{"compound": "LiPrTl2", "space_group": "R-3m, no. 166", "system": "-3.6% isotropic strain within the (10-10) plane", "method": "MACE-MPA-0 (machine-learned potential)", "volume [A^3/atom]": 26.1}
{"compound": "vacancy-ordered double perovskite Cs2PtCl6", "space_group": "Fm-3m", "lab value": "volume = 29.35 Å³/atom (diffraction)", "method": "r2SCAN", "volume [A^3/atom]": 30.5}
{"compound": "NiCu2", "space_group": "I4/mmm", "method": "LDA", "mean Fermi velocity ⟨v_F⟩ [10⁵ m/s]": 4.858}
{"compound": "ordered Sc0.5Ga0.25Al0.25N", "space_group": "R3m, no. 160", "method": "PBE", "cell length a [Å]": 3.089, "lattice constant c [Å]": 30.02, "volumetric mass density [g/cc]": 4.873, "average distance from each atom to its closest neighbor [Å]": 2.160, "shortest Al nearest-neighbour distance [Å]": 2.112, "d_max from Al to its first coordination shell [Å]": 2.115}
{"compound": "Mn3Ga", "space_group": "Pm-3n, no. 223", "system": "under uniaxial strain of +1% in the [111] direction", "method": "revPBE", "remark": "doubtful", "strain-induced change in total energy [meV atom⁻¹]": 0.522, "σ (uniaxial, tension positive) [GPa]": 1.576}
{"compound": "PdNiGe2", "space_group": "Pmn2_1, no. 31", "system": "+2.4% isotropic strain within the (001) plane", "method": "PBE", "cell length a [Å]": 3.639, "lattice parameter b [Å]": 5.764, "lattice constant c [Å]": 5.929, "volumetric mass density [g/cc]": 8.288, "average distance from each atom to its closest neighbor [Å]": 2.450, "shortest Pd nearest-neighbour distance [Å]": 2.446}
{"compound": "SnGeSiN4", "space_group": "Pm", "system": "+0.5% uniaxial strain along [100]", "method": "PBEsol", "m_e* [m_e]": 0.28}
{"compound": "Tl2Pb2FeO6", "space_group": "I4/mmm, no. 139", "method": "PET-OMat-S (machine-learned potential)", "remark": "doubtful: it relaxed to a cell whose proportions differ from the given one's by over 8%", "min. optical phonon freq. at Γ (imag. as negative) [cm-1]": -207.2}
{"compound": "WMoS3O", "space_group": "Imm2, no. 44", "method": "TPSS", "remark": "doubtful: it includes the strain energy of another functional's geometry", "formation energy per atom [eV per atom]": -0.61}
{"compound": "CaAl2S4", "system": "freestanding sheet", "method": "SCAN", "conduction band minimum below the vacuum level [eV]": 3.27}
{"compound": "Mn2Fe5", "space_group": "R-3m, no. 166", "system": "under uniaxial strain of +1.5% in the [0001] direction", "method": "PBE", "remark": "doubtful", "mean density of states in a window of roughly ±0.2 eV centred on E_F [states/eV per atom]": 1.775, "strain-induced change in total energy [meV atom⁻¹]": 3.773, "σ (uniaxial, tension positive) [GPa]": 7.617}
{"compound": "Co2Cu", "space_group": "I4/mcm, no. 140", "method": "LDA", "mean density of states in a window of roughly ±0.2 eV centred on E_F [states/eV per atom]": 1.198, "spin polarization P close to the Fermi level [%]": -71.85, "largest local magnetic moment (spin contribution) [Bohr magnetons]": 1.577}
{"compound": "CuGaCl4", "space_group": "C2/m", "method": "PBE+D3(BJ)", "remark": "doubtful", "m_h* (harmonic average over directions) [m_e]": 5.733}
{"compound": "rutile-type RuO2", "method": "MS2", "mean density of states in a window of roughly ±0.2 eV centred on E_F [states/eV per atom]": 0.415}
{"compound": "CdSeO3", "space_group": "Pnma, no. 62", "system": "+0.8% isotropic strain within the (010) plane", "method": "PBEsol", "strain-induced change in total energy [meV atom⁻¹]": 0.541, "mean in-plane stress σ_∥ (positive = tensile) [GPa]": 0.931}
{"compound": "IrCu2Al3", "space_group": "P4/mmm", "method": "PBE", "remark": "doubtful: it includes the strain energy of another functional's geometry", "formation energy per atom [eV per atom]": -0.41}
{"compound": "HfCo6Si2Ge4", "space_group": "P-6m2, no. 187", "method": "MACE-MPA-0 (machine-learned potential)", "formation energy per atom [eV per atom]": -0.40}
{"compound": "CoCl2", "system": "sheet, +1.5% uniaxial strain along a shortest lattice vector", "method": "PBE", "conduction band minimum below the vacuum level [eV]": 5.89}
{"compound": "4H-SiC", "space_group": "P6_3mc, no. 186", "system": "(11-20) biaxial strain, ε_∥ = +1.6%, ε_⊥ = 0", "lab value": "unstrained SiC (4H, P63mc): electron mass = 0.36 m_e (conductivity)", "method": "GFN1-xTB (tight binding)", "m_e* [m_e]": 0.54}
{"compound": "AlBN2", "space_group": "P-6m2, no. 187", "method": "LDA", "volume [A^3/atom]": 10.9}
{"compound": "Ga4Al2P3As3", "space_group": "Pm, no. 6", "method": "PBEsol", "m_h* (harmonic average over directions) [m_e]": 0.172, "Voigt–Reuss–Hill shear modulus [GPa]": 45.90, "modulus of elasticity (Hill average) [GPa]": 115.0, "ν_H": 0.253, "empirically predicted hardness H_V [GPa]": 6.931}
{"compound": "In2GeSiO7", "space_group": "Cm, no. 8", "method": "HSE06@PBE", "calculated band gap [eV]": 4.24}
{"compound": "InB2P3", "space_group": "R3, no. 146", "method": "MACE-MPA-0+D3(BJ) (machine-learned potential)", "volume [A^3/atom]": 15.4}
{"compound": "ordered Hg0.5Cd0.5Se0.25S0.25Te0.5", "space_group": "Pmm2, no. 25", "system": "(001) biaxial strain, ε_∥ = +1%, ε_⊥ = 0", "method": "Stillinger-Weber (force field)", "strain-induced change in total energy [meV atom⁻¹]": 1.934, "mean in-plane stress σ_∥ (positive = tensile) [GPa]": 1.019}